{"formula": "Ag3VO4", "sg": "C2/c", "xc": "DFT-HSE06", "mean atomic volume [Å3/atom]": 15.4, "measured": "volume 14.58 Å³/atom (100 K, diffraction)"}